{"compound": "RaGeAs2", "space_group": "P2_1/c, no. 14", "method": "HSE06+D3", "cell volume per atom [Å³ per atom]": 28.6}
{"compound": "BaMgAsH", "space_group": "P4/nmm, no. 129", "method": "HSE06", "calculated E_g (direct) [eV]": 2.10}
{"compound": "SrCa2Co3N3", "space_group": "P4_2/mmc, no. 131", "method": "r2SCAN", "magnetic moment per atom [μ_B/atom]": 0.00}
{"compound": "ZrSi2 (zirconium disilicide)", "space_group": "P4_2/nmc, no. 137", "lab value": "ZrSi2 (Cmcm): volume 16.79 Å³/atom (diffraction)", "method": "r2SCAN", "cell volume per atom [Å³ per atom]": 16.8}